Calculations on cubic Ir3Sn7 in Im-3m with r2SCAN+rVV10 yield a density of states within about 0.4 eV of the Fermi energy of 0.223 states/eV per atom.
Calculations on rhombohedral AsP in R-3m with r2SCAN+D3(BJ) yield a density of states within about 0.4 eV of the Fermi energy of 0.158 states/eV per atom.
Calculations on the (101) surface of Ta4VMn5 in P4/mmm (11.7 Å film) with GGA-PBEsol yield a γ_surf of 3.72 J m-2.
Calculations on tetragonal WAlO4 in I4_1/a with AM05 yield a density of states within about 0.4 eV of the Fermi energy of 0.462 states/eV per atom.
With HSE, we obtain for In substituting for Sn in Y3SnC in Pm-3m (1 in 8) (remark: doubtful: it includes the strain energy of another functional's geometry) a substitutional energy of 0.28 eV.
Calculations on rhombohedral Sc3Pt4In (10-10) in R-3m (5.3 Å thick) with HSE12s yield a vacuum work function of 3.68 eV.
With HSE12s, we obtain for tetragonal Ta5Cu4Ge4 in I4/m a density of states within about 0.4 eV of the Fermi energy of 0.224 states/eV per atom.
With PET-MAD-S 1.6 (machine-learned potential), we obtain for monoclinic Pd8AgTe2 in C2/m a K_0 of 101 GPa.
With r²SCAN, we obtain for tetragonal Zr2Co2Au in P4/mbm an a-axis lattice constant of 7.007 Å, a c-axis length of 3.250 Å, a mass density of 10.35 g/cc, an average nearest-neighbor distance of 2.606 Å and a closest atom–atom distance of 2.572 Å.
Calculations on trigonal Ba2Mg6Ge3 in P31m with optB86b-vdW yield a density of states within about 0.4 eV of the Fermi energy of 0.390 states/eV per atom.
Calculations on a neutral Ce vacancy defect (VCe) in trigonal CeAl2Ge2 in P-3m1 (supercell of 30 atoms) with GGA-PBEsol (remark: doubtful) yield a density of states within about 0.4 eV of the Fermi energy of 1.552 states/eV per atom, a spin polarisation near the Fermi level of 34.01 %, a M_tot per cell of 2.484 μB and a maximum site-projected spin moment of 0.702 μB.
Calculations on monoclinic In5N2P3 in Cm with r²SCAN yield an a-axis lattice constant of 13.07 Å, a unit-cell edge length b of 3.913 Å, a c-axis length of 9.583 Å, a mass density of 5.463 g/cc, an average nearest-neighbor distance of 2.289 Å and an angle β between the conventional lattice vectors a and c of 120.5 degrees.
Calculations on Si substituting for Ga in Mg2PtGaO6 in R3 (1 in 4) with HSEsol yield a density of states within about 0.4 eV of the Fermi energy of 0.271 states/eV per atom.
Calculations on monoclinic HfSn3O8 in P2 with PBE0 yield a calculated width of the largest electronic gap close to E_F of 4.918 eV and a calculated energy gap between occupied and unoccupied states of 4.918 eV.
Calculations on monoclinic Ta2ZnBr2Cl4 in C2/m with r2SCAN+D3(BJ) yield a volume per atom of 21.6 Å3/atom.
Calculations on the (11-20) surface of Cd4HgS4Se in R3m (6.2 Å film) with HSE yield a conduction band minimum below the vacuum level of 3.92 eV.
Calculations on a Sc-on-Ni substitution (ScNi) in spinel Ni2GeO4 (1/8 substitution) with r²SCAN yield a calculated width of the largest electronic gap close to E_F of 2.020 eV and a calculated energy gap between occupied and unoccupied states of 0.000 eV.
Calculations on a neutral native La interstitial (La_i) in tetragonal Mg2La2Sb2N in I4/mmm (35-atom cell, chemical potentials of the pure elements) with HSE (remark: doubtful: it includes the strain energy of another functional's geometry) yield a formation energy of 3.21 eV.
Calculations on orthorhombic Pb4CdTe2S3 in Immm with HSE yield a calculated band-gap energy of 0.79 eV.
With HSE, we obtain for a neutral Ru vacancy defect (VRu) (4-fold site) in hexagonal ScRu6P4 in P-6m2 (supercell of 33 atoms) a density of states within about 0.4 eV of the Fermi energy of 0.333 states/eV per atom.
Calculations on monoclinic TaMoS2Se2 in P2/m with HSE06+D3(BJ) (remark: doubtful: it includes the strain energy of another functional's geometry) yield a heat of formation of -0.97 eV atom⁻¹.
With r2SCAN+D3(BJ), we obtain for the (0001) surface of Ca3Sn in P63/mmc (5.6 Å film) a density of states within about 0.2 eV of the Fermi energy of 1.208 states/eV per atom.
With GGA-PBEsol, we obtain for a Fe-on-Ru substitution (FeRu) in tetragonal BaNiRuGe2 in I-4m2 (1/5 substitution) a density of states within about 0.4 eV of the Fermi energy of 0.442 states/eV per atom.
Calculations on the (10-10) surface of Pd6Ge2As in P-62m (17.8 Å film) with rev-vdW-DF2 (remark: doubtful: it includes the strain energy of another functional's geometry) yield a γ_surf of 1.47 J m-2.
With r²SCAN, we obtain for TaW5Mo in Fmm2 a density of states within about 0.4 eV of the Fermi energy of 0.415 states/eV per atom.
Calculations on a P-on-Te substitution (PTe) (site 2 of 2) in monoclinic Ge8SSe5Te2 in Pm (1/4 substitution) with HSE yield a calculated width of the largest electronic gap close to E_F of 0.991 eV and a calculated energy gap between occupied and unoccupied states of 0.000 eV.
With optB86b-vdW, we obtain for a Rh-on-Si substitution (RhSi) in hexagonal WSi2 in P6_222 (1/18 substitution) a calculated energy gap between occupied and unoccupied states of 0.000 eV.
Calculations on a Cl-on-C substitution (ClC) in orthorhombic Al4CO4 in Cmc2_1 (1/4 substitution) with r2SCANh (remark: doubtful) yield a calculated width of the largest electronic gap close to E_F of 1.607 eV.
Calculations on a (100) film of Fr4OCl2 (about 14 Å thick (on the ordered crystal's own axes), with Cs for the outermost Fr) with GGA-PBEsol yield an average nearest-neighbor distance of 3.018 Å, an out-of-plane distance between the outermost atoms of 11.77 Å and a distance from a substituted site to the nearest host atom in the film of 2.909 Å.
When SnO2 (P42/mnm) is measured, the volume is 11.92 Å³/atom (diffraction). With MACE-MPA-0 (machine-learned potential), we obtain for cassiterite (SnO2) a volume per atom of 12.5 Å3/atom.
With rVV10, we obtain for an As-on-Nb substitution (AsNb) (site 1 of 2) in hexagonal NbSe2 in P6_3/mmc (1/12 substitution) a substitutional energy of 3.01 eV.
Calculations on trigonal Ba3MnSn2O9 in P-3m1 with GGA-PBEsol yield a maximum site-projected spin moment of 2.508 μB.